First-principles data

When Sc₉In₃N₂ in P3̄m1 is calculated with r2SCAN meta-GGA, the lattice constant a is 6.347 Å and the lattice constant c is 7.791 Å.
When Y₂Sc₃AlN₆ in Pm is calculated with r2SCAN+D3(BJ), the calculated widest gap near the Fermi level is 0.492 eV and the calculated gap between filled and empty levels is 0.492 eV.
When Fe₁₂Co₃Ni in Pm3̄m is calculated with r2SCAN meta-GGA, the density of states within about 0.4 eV of the Fermi level is 0.443 states/eV per atom, the spin polarisation near the Fermi level is -39.13 %, the shear modulus (Hill average) is 97.68 GPa, the Young's modulus (Hill average) is 249.7 GPa, the largest spin moment on one atom is 2.917 μB and the orbital moment of the most magnetic element is 0.051 μB.
We ran HISS on the (112̄0) surface plane of MgCd₄S₃Se₂ in R3m (4.2 Å thick layer) and found that its ionization energy is 6.87 eV.
When the (100) surface plane of MnBiS₂Br in C2/m (6.2 Å thick layer) is calculated with r2SCAN+rVV10 (remark: not the ground state), the magnetic moment is 1.00 μB per atom.
When neutral v_In (site 2 of 2) in MoPt₁₂In₃ in P4/mmm (32-site supercell) is calculated with r2SCAN+SOC, the density of states within about 0.4 eV of the Fermi level is 0.700 states/eV per atom.
We ran HSE06 hybrid DFT on HfTiMoCo in F4̄3m and found that its density of states within about 0.4 eV of the Fermi level is 0.474 states/eV per atom.
We ran HSE06 hybrid DFT on neutral S_Te (site 1 of 2) in Pd₂Te₂SeS in P2₁ (24-site supercell) and found that its calculated widest gap near the Fermi level is 0.630 eV and its calculated gap between filled and empty levels is 0.630 eV.
When Ca₂Ir₃Si in R3̄m is calculated with vdW-DF, the density of states within about 0.4 eV of the Fermi level is 0.628 states/eV per atom.
When Y_Sr (site 1 of 2) in Sr₃SbO₆ in R3̄ (sublattice concentration 1/12) is calculated with DFT (PBEsol), the substitution energy is -4.46 eV.
When the (010) surface plane of HCdOF in Pmn2₁ (11.0 Å thick layer) is calculated with HSE06 hybrid DFT, the distance between the film's outermost nuclei is 9.656 Å and the shortest distance between two atoms is 0.972 Å.
We ran r2SCAN meta-GGA on C_O (6-fold site) in BaZrO₃ in I4/mcm (x_C = 16.7%) and found that its lattice constant a is 5.912 Å, its lattice constant c is 8.922 Å, its mean distance from the doped site to its 2 nearest neighbours is 2.326 Å and its change in volume per atom is 4.899 %.
We ran r2SCAN meta-GGA on Sr₂Ag₄Zn₃In in P4̄m2 and found that its lattice constant a is 4.437 Å and its lattice constant c is 11.43 Å.
We ran MS1 on Na_Ba (site 2 of 2) in Ba₃HfSn₂O₉ in P3̄m1 (sublattice concentration 1/9) and found that its largest spin moment on one atom is 0.041 μB.
When Rh_Sn in NiAs-type SnCu (sublattice concentration 1/16) is calculated with PET-OMat-S (machine-learned potential), the substitution energy is 0.99 eV.
When In2Ge2O7 (C2/m) is measured, the volume is 12.54 Å³/atom (diffraction). We ran MACE-MPA-0 (machine-learned potential) on thortveitite-type In₂Ge₂O₇ and found that its volume is 13.5 Å³ per atom.
We ran r2SCAN+rVV10+SOC on a neutral Al interstitial in In2AlTe4 in I-42m (28-atom cell) and found that its density of states within about 0.4 eV of the Fermi level is 0.185 states/eV per atom.
When the (112̄0) surface plane of Ir₃Zn in P6̄m2 (8.2 Å thick layer) is calculated with r2SCAN meta-GGA, the work function is 4.76 eV.
When neutral v_Cr in NbCr in Pm3̄m (32-atom supercell, Cr-rich conditions) is calculated with DFT (PBEsol), the formation energy is 1.91 eV.
When Ge substituting for Sb in K2Pb2AsSb in P3m1 (1 in 4) is calculated with DFT (PBEsol), the substitution energy is 0.87 eV.
We ran PET-OMAD-S (machine-learned potential) on Al₅AsTe₃Se in Imm2 (remark: doubtful: the cell and its end members may not have kept one structure) and found that its energy of mixing from Al5AsSe4 and Al5AsTe4 in the Immm structure is 10.85 meV/atom.
We ran r2SCAN+rVV10 on neutral v_Se (site 4 of 4) in TiSnPt₂Se₈ in C2/m (24-atom simulation cell, with respect to the elemental phases) and found that its formation energy is 1.42 eV.
When a (001) film of RuIr₃Co (thickness: approx. 10 Å, indexing: ordered cell, substitution: Rh for outermost Ir) is calculated with DFT-LDA, the work function is 5.17 eV.
When a neutral S vacancy in Sc8InS4 in I4/m (26-atom cell, from the pure elements) is calculated with DFT (PBEsol), the formation energy is 4.40 eV.
We ran DFT (PBEsol) on K2V2H3FCl4 in Fmmm and found that its magnetic moment is 0.33 μB per atom.
When a neutral In vacancy (site 3 of 3) in In3Al2P4Sb in Cm (30-atom cell, from the pure elements) is calculated with WC (remark: doubtful: it includes the strain energy of another functional's geometry), the formation energy is 3.88 eV.
We ran WC on neutral Al_Ru (next to 8 Al, 1 Co and 5 Ru) in Ru₂CoCu₂Al₅ in P4mm (40-atom simulation cell, with respect to the elemental phases) (remark: doubtful: it includes the strain energy of another functional's geometry) and found that its formation energy is 0.48 eV.
We ran r2SCAN meta-GGA on Hf_V in V₆WSi in Pm3̄ (sublattice concentration 1/24) and found that its lattice constant a is 4.789 Å, its mean distance from the doped site to its 14 nearest neighbours is 2.835 Å and its change in volume per atom is 1.934 %.
We ran r2SCAN meta-GGA on pyrochlore Y₂Ir₂O₇ and found that its volume is 11.9 Å³ per atom.
When the (101̄0) surface plane of RhNiP in P6̄2m (20.4 Å thick layer) is calculated with r2SCAN+rVV10, the surface energy is 2.01 J/m².
We ran r2SCAN meta-GGA on neutral Cᵢ in Ta₃MoC₂ in P3m1 (24-site supercell) and found that its largest shift of a host atom is 0.131 Å.
When Se_Ni in Ni₂SiO₄ spinel (sublattice concentration 1/8) is calculated with HSE06 hybrid DFT, the substitution energy is 6.38 eV.